Within DFT (r2SCAN), Hf1 N2 Th1 (space group Pnma) is found to have a ΔH_f of -1.79 eV per atom.

Within DFT (r2SCAN), Cs2LiCeBr6 (space group Fm-3m) is found to have a calculated energy gap of 1.16 eV.

Be2 O5 Sr1 Ti1 (space group R3m) was studied in DFT (r2SCAN), where its volume equals 10.2 Å³ per atom.

LaEuON (space group P4/mmm) was studied in DFT (r2SCAN), where its B_0 equals 118 GPa.

Within r2SCAN+U, Cr1 Ga1 O6 W1 (space group P321) is found to have a ρ_calc of 7.19 g/cm3 and an energy relative to competing phases of 64 meV per atom.

Br1 I2 O1 Rb5 (space group P4/mmm) was studied in r2SCAN+rVV10, where its volume equals 40.1 Å³ per atom.

Within DFT (r2SCAN), Ca2CN (space group C2/m) is found to have a calculated smallest direct band-gap energy E_g,dir of 1.17 eV.

As1 Fe1 Ti1 (space group P6̄2m) was studied in DFT (r2SCAN), where its maximum local magnetic moment equals 2.19 μ_B, its magnetization equals 0.00 T, its magnitude of the spin polarization at the Fermi level equals 0.0 % and its magnetic energy difference ΔE = E_other − E_FM (lowest-energy other order) equals -85 meV per magnetic atom.

Within r2SCAN+rVV10, NiBr2 (space group Pnnm) (no spin) is found to have a ΔH_f of -0.37 eV per atom. Experiment gives NiBr2 (R-3m) a formation enthalpy of -212.1 kJ/mol, or -0.7328 eV/atom (298 K).

Within DFT (PBE), Ce3 Sb1 (space group Pm3̄m) is found to have a magnetization M of 0.66 Bohr magnetons per atom.

Within PBEsol+DMFT on the frontier bands at 600 K, paramagnetic, La2 Mg1 O6 Ru1 (space group P2₁/c) (bands: pbesol, kelvin: 600) is found to have a paramagnetic gap from DMFT on the frontier bands of 1.9 eV, a persistent local magnetic moment along one axis in the paramagnetic state (frontier-band DMFT) of 2 μ_B and an instantaneous local magnetic moment along one axis from DMFT on the frontier bands of 2 μ_B.

K2 Rh1 Te2 (space group Immm) was studied in DFT (r2SCAN), where its ρ_calc equals 4.44 g/cm3, its energy relative to competing phases equals 115 meV per atom, its atomization energy per atom equals 3.12 eV per atom and its electronic DOS g(E_F) equals 0.22 per eV per atom.